Calculated properties

Sc2InN3 (P-3m1), +1% uniaxial strain along [0001] by G0W0+BSE => n_BSE(589 nm) 3.134
HfSn2O6 (P-31m), keeping the HfPt2O6 lattice by HSE06+BSE => n_BSE(589 nm) 2.046
monoclinic HfO2, biaxially strained by -2% in the (010) plane by HSE06+BSE => n_BSE(589 nm) 2.235 [expt.: HfO2 (monoclinic, P21/c): refractive index 1.88 (film, at 630 nm, sputtered 120 min, 410 nm thick, spectrophotometry)]
ZnGa2GeN4 (I-42m) by G0W0+BSE => n_BSE(589 nm) 2.377
MgS (P4/nmm) by HSE06+BSE => n_BSE(589 nm) 2.355 [expt.: MgS (Fm-3m): refractive index 2.271 (at 589 nm, 298 K)]
gamma-Mg2GeO4, biaxially strained by +1% in the (001) plane by HSE06+BSE => n_BSE(589 nm) 1.848 [expt.: unstrained Mg2GeO4 (Fd-3m): refractive index 1.769 (powder, at 589 nm, grain immersion in white light)]
θ-Al2O3 (C2/m), +2.4% uniaxial strain along [100] by HSE06+BSE => n_BSE(589 nm) 1.792 [expt.: unstrained Al2O3 (phase not stated): refractive index 1.761 (at 589 nm)]
MgGa2O4 (Cmcm) by HSE06+BSE => n_BSE(589 nm) 1.962 [expt.: MgGa2O4 (spinel, Fd-3m): refractive index 2 (single crystal, at 300 nm, ellipsometry)]
Ca5B3O9F (Cm), under uniaxial strain of +0.75% in the [010] direction by HSE06+BSE => n_BSE(589 nm) 1.751
Ruddlesden-Popper Ba2SnO4, +1% [001] uniaxial strain, lateral dimensions fixed by G0W0+BSE => n_BSE(589 nm) 2.081
ZnGaPS (R3m) by HSE06+BSE => n_BSE(589 nm) 3.059
cubic CaSiO3 perovskite (Pm-3m), +4.5% biaxial strain in the (110) plane by HSE06+BSE => n_BSE(589 nm) 1.968 [expt.: unstrained CaSiO3 (β, wollastonite, P-1): refractive index 1.61]